First-principles data

crystal & space group & experimental value & functional & result \\
\hline
nickel cobalt platinum oxide NiCoPt$_{2}$O$_{6}$ & R3, No. 146 & - & r2SCAN+U & bulk modulus B$_{0}$ 197 GPa \\
YLiRb$_{2}$Br$_{6}$ elpasolite & Fm$\bar{3}$m, No. 225 & - & HSE06 & calculated VBM–CBM gap 5.31 eV \\
MnFeO$_{4}$H$_{2}$ & Fdd2, No. 43 & - & r²SCAN & ΔE$_{f}$ -1.55 eV atom⁻¹ \\
ordered K$_{0.5}$Na$_{0.5}$Po & P6$_{3}$/mmc, No. 194 & - & r2SCAN+rVV10 & D$_{calc}$ 5.04 g cm⁻³; E$_{coh}$ 2.47 eV atom⁻¹ \\
Li4MnH6 & Im-3m & - & r²SCAN & calculated E$_{g}$^dir 0.97 eV \\
TiCCl4F4 & P-1 & - & r2SCAN+rVV10 & D$_{calc}$ 2.32 g cm⁻³; E$_{coh}$ 4.07 eV atom⁻¹ \\
lithium iron sulfide LiFeS$_{2}$ & P3m1, No. 156 & - & r²SCAN & average volume per atom 19.9 Å³/atom \\
potassium iron molybdenum oxide KFeMo$_{2}$O$_{8}$ & P$\bar{3}$m1, No. 164 & - & HSE06 & calculated E$_{g}$^dir 3.89 eV \\
Nd-Cu-Zn compound Nd$_{2}$CuZn & Fm$\bar{3}$m, No. 225 & - & r²SCAN & bulk modulus B$_{0}$ 60 GPa \\
Y2Co2IrB6 & Cmmm & - & r²SCAN & calculated VBM–CBM gap 0.00 eV \\
beryllium chromium molybdenum oxide BeCrMoO$_{7}$ & P1, No. 1 & - & r²SCAN & calculated E$_{g}$^dir 2.94 eV \\
potassium manganese oxide K$_{2}$MnO$_{2}$ & Ibam, No. 72 & - & HSE06 & maximum on-site magnetic moment 3.96 μ_B; saturation magnetisation μ_0M_s 0.00 T; ferromagnetic stabilization energy relative to the lowest competing magnetic order -149 meV per magnetic atom \\
ordered GaSe$_{0.25}$S$_{0.75}$ & P3m1, No. 156 & - & HSE06 & calculated E$_{g}$^dir 2.46 eV \\
oxovanadium(V) phosphate & P4/nmm, No. 129 & VO(PO4) (Pnma): volume 11.87 Å³/atom (diffraction) & r2SCAN+rVV10 & average volume per atom 11.4 Å³/atom \\
LiCaN2 & P63/mmc & - & PBE & total magnetic moment per atom 0.00 μB/atom \\
Y4Th3Te12 & Cm & - & r2SCAN+rVV10 & D$_{calc}$ 6.10 g cm⁻³; E$_{coh}$ 5.00 eV atom⁻¹ \\